Within DFT-LDA, NaGe2 in P-3m1, No. 164 (remark: without LO-TO splitting) is found to have a highest optical phonon frequency at Γ of 261 1/cm. Within DFT-LDA, 2H-SnS2 in P-3m1, No. 164 (under biaxial strain of -1% in the (0001) plane) (remark: without LO-TO splitting) is found to have a highest optical phonon frequency at Γ of 345 1/cm. Experimentally, unstrained SnS2 (P-3m1) has a highest zone-centre phonon of 339 cm⁻¹ (single crystal, room-temperature far-infrared reflectivity). hexagonal WC in P-6m2 was studied in SevenNet-0 (machine-learned potential) (remark: without LO-TO splitting), where its highest optical phonon frequency at Γ equals 467 1/cm. Within GGA-PBEsol, LiPN2 in I-42d (remark: without LO-TO splitting) is found to have a highest optical phonon frequency at Γ of 1037 1/cm. AlAuSc in P63mc, No. 186 was studied in GGA-PBEsol (remark: without LO-TO splitting), where its highest optical phonon frequency at Γ equals 331 1/cm. Within PET-OMat-S (machine-learned potential), VSi3 in I4/mmm, No. 139 (remark: without LO-TO splitting) is found to have a highest optical phonon frequency at Γ of 316 1/cm. Within r²SCAN, Al3CuCo in P3m1, No. 156 (remark: without LO-TO splitting) is found to have a highest optical phonon frequency at Γ of 390 1/cm. CsCl-type ZnY ([001] axis strained uniaxially by -1.5%) was studied in MACE-MPA-0 (machine-learned potential) (remark: without LO-TO splitting), where its highest optical phonon frequency at Γ equals 132 1/cm. antifluorite Na2S in Fm-3m, No. 225 was studied in GGA-PBEsol (remark: without LO-TO splitting), where its highest optical phonon frequency at Γ equals 207 1/cm. Within GGA-PBEsol, CrB-type NbB ([010] axis strained uniaxially by -0.5%) (remark: without LO-TO splitting) is found to have a highest optical phonon frequency at Γ of 618 1/cm. Hf2TiTaN4 in I-4m2 was studied in GGA-PBEsol (remark: without LO-TO splitting), where its highest optical phonon frequency at Γ equals 577 1/cm. RbN2 in I4/mmm, No. 139 was studied in MACE-MPA-0 (machine-learned potential) (remark: without LO-TO splitting), where its highest optical phonon frequency at Γ equals 1961 1/cm. Within GGA-PBEsol, HfTi2NbN4 in P-6m2 (remark: without LO-TO splitting) is found to have a highest optical phonon frequency at Γ of 689 1/cm. double perovskite WMgBa2O6 (at 2.5 gigapascals) was studied in GGA-PBEsol (remark: without LO-TO splitting), where its highest optical phonon frequency at Γ equals 820 1/cm. In the lab, WMgBa2O6 (ordered perovskite, Fm-3m) at ambient pressure shows a highest zone-centre phonon of 817 cm⁻¹ (nu1 mode of WO6 octahedron, Raman). Within PET-OMAD-S (machine-learned potential), GaBaSiH in P3m1, No. 156 (remark: without LO-TO splitting) is found to have a highest optical phonon frequency at Γ of 1115 1/cm. B2 InY was studied in PET-OMAD-S (machine-learned potential) (remark: without LO-TO splitting), where its highest optical phonon frequency at Γ equals 134 1/cm. Within Vashishta (force field), 2H-SiC in P63mc (at 1.5 GPa) (remark: without LO-TO splitting) is found to have a highest optical phonon frequency at Γ of 1019 1/cm. In the lab, SiC (3C (zinc blende), F-43m) at ambient pressure shows a highest zone-centre phonon of 797.5 cm⁻¹ (292 K, FTIR reflectance). HfTi2C2N in I4mm, No. 107 was studied in GGA-PBEsol (remark: without LO-TO splitting), where its highest optical phonon frequency at Γ equals 688 1/cm. Within r²SCAN, D022 Al3Nb ([110] axis strained uniaxially by +2%) (remark: without LO-TO splitting) is found to have a highest optical phonon frequency at Γ of 370 1/cm. Mg2CaSb2 in P-3m1, No. 164 was studied in GGA-PBEsol (remark: without LO-TO splitting), where its highest optical phonon frequency at Γ equals 244 1/cm. Within GGA-PBE, hcp Re in P63/mmc, No. 194 (remark: without LO-TO splitting) is found to have a highest optical phonon frequency at Γ of 114 1/cm. AlB2-type VB2 (at 10 gigapascals) was studied in GGA-PBEsol (remark: without LO-TO splitting), where its highest optical phonon frequency at Γ equals 981 1/cm. Ga2Y in P6/mmm, No. 191 was studied in GGA-PBEsol (remark: without LO-TO splitting), where its highest optical phonon frequency at Γ equals 275 1/cm. Within GGA-PBEsol, CsCl-type SbIn (remark: without LO-TO splitting) is found to have a highest optical phonon frequency at Γ of 85 1/cm. Experiment gives SbIn (F-43m) a highest zone-centre phonon of 179.5 cm⁻¹ (300 K, THz-TDS and far-FTIR reflectivity). Within r²SCAN, fluorite-type NbH2 in Fm-3m (+1.2% uniaxial strain along [001]) (remark: without LO-TO splitting) is found to have a highest optical phonon frequency at Γ of 1288 1/cm. Within PET-OMAD-S (machine-learned potential), ScTlSe2 in I4/mcm, No. 140 (remark: without LO-TO splitting) is found to have a highest optical phonon frequency at Γ of 317 1/cm. AlP3N4 in P-43m, No. 215 was studied in GGA-PBEsol (remark: without LO-TO splitting), where its highest optical phonon frequency at Γ equals 454 1/cm. Within PET-OMAD-S (machine-learned potential), Os2LaSi2 in I4/mmm, No. 139 (remark: without LO-TO splitting) is found to have a highest optical phonon frequency at Γ of 377 1/cm. Ba2HfO4 in I4/mmm was studied in GGA-PBEsol (remark: without LO-TO splitting), where its highest optical phonon frequency at Γ equals 545 1/cm. Co6WTi in P-6m2, No. 187 was studied in GGA-PBEsol (remark: without LO-TO splitting), where its highest optical phonon frequency at Γ equals 319 1/cm. Li2O in Fm-3m, No. 225 was studied in DFT-LDA (remark: without LO-TO splitting), where its highest optical phonon frequency at Γ equals 563 1/cm. Experimentally, it has a highest zone-centre phonon of 520 cm⁻¹ (antifluorite, powder, Raman spectroscopy). LiZnSb in P4/nmm was studied in GGA-PBEsol (remark: without LO-TO splitting), where its highest optical phonon frequency at Γ equals 258 1/cm.